Computed values

Task: estimate the HSE06+BSE result for MgSe2Sr (R3m, #160) (at the lattice parameters of CaMgSe2).
Answer: refractive index n at 589 nm with electron-hole interaction 2.669

Task: estimate the DFT (LDA) result for GeS2 (I-42d, #122) (biaxial ε∥ = +1.5%, (001) plane) (remark: doubtful: it relaxed to a cell whose proportions differ from the given one's by over 8%).
Answer: softest optical mode frequency at q = 0 (negative if unstable) 96.09 cm-1

Q: What does DFT (r2SCAN) give for CaCu (Cmcm, #63)?
A: The cell volume per atom is 23.6 Å³ per atom.

Q: What does hybrid DFT (HSE06) give for GeTiV (P-62m, #189)?
A: The magnetization M is 0.53 Bohr magnetons per atom.

Task: estimate the HSE12 result for Hf2Si4TiW (Pmm2, #25).
Answer: calculated band gap Eg 0.00 eV

Q: What does DFT (r2SCAN) give for MAX-phase CGaZr2 (remark: doubtful)?
A: The ρph(300 K) in the ab plane is 21.01 uOhm cm, the phonon-induced electrical resistivity in the c direction at room temperature is 116.2 uOhm cm, the electron-phonon coupling constant λ is 0.395 and the electron mean free path at room temperature is 7.214 nm.

Q: What does DFT (r2SCAN) give for O2SrZn (R-3m, #166) (biaxial ε∥ = +2%, (10-10) plane) (remark: without LO-TO splitting)?
A: The highest optical phonon frequency at Γ is 745 cm-1.

Task: estimate the DFT-PBEsol result for AlSbO4 (P21/c) (remark: without LO-TO splitting).
Answer: highest optical phonon frequency at Γ 788 cm-1

Task: estimate the optB88-vdW result for Nb2O5 (Pmmn, #59).
Answer: calculated band gap Eg 2.29 eV
Experimentally, Nb2O5 (phase not stated) has a band gap of 3.4 eV (n-type).

Task: estimate the mBEEF result for KNaS (P4/nmm).
Answer: formation energy from the elements -1.23 eV atom⁻¹

Q: What does DFT (LDA) give for BiAsSe (C2/m) (remark: without LO-TO splitting)?
A: The highest optical phonon frequency at Γ is 208 cm-1.

Q: What does optB86b-vdW give for Hf2NTa (Cmmm, #65)?
A: The cell volume per atom is 16.1 Å³ per atom.

Q: What does hybrid DFT (HSE06) give for CoGaLa2Sb (P4/mmm, #123) (remark: doubtful: it includes the strain energy of another functional's geometry)?
A: The formation energy from the elements is -0.66 eV atom⁻¹.

Q: What does SevenNet-l3i5+D3(BJ) (machine-learned potential) give for InS (Fmm2) (remark: without LO-TO splitting)?
A: The highest optical phonon frequency at Γ is 282 cm-1.
In the lab, InS (Pnnm) shows a highest zone-centre phonon of 317.6 cm⁻¹ (single crystal, 300 K, Raman scattering).

Task: estimate the PET-MAD-S 1.6 (machine-learned potential) result for CuMg2Pt (Fm-3m, #225).
Answer: compression modulus 94 GPa

Task: estimate the DFT (r2SCAN) result for Ge4OS7 (P1, #1).
Answer: mean electronic dielectric constant ε∞ 5.220 and long-wavelength refractive index n∞ averaged over polarisation directions 2.285